Computed values

At the SevenNet-l3i5+D3(BJ) (machine-learned potential) level, SiP (R3̄m, rhombohedral) (remark: without LO-TO splitting) shows a highest phonon wavenumber at q = 0 (without LO–TO splitting) of 503 cm^-1. When SiP (Cmc21) is measured, the highest zone-centre phonon is 554 cm⁻¹ (polarised Raman).

According to EAM (force field), NiAuCu₂ (R3m, rhombohedral) (remark: without LO-TO splitting) has a highest phonon wavenumber at q = 0 (without LO–TO splitting) of 249 cm^-1.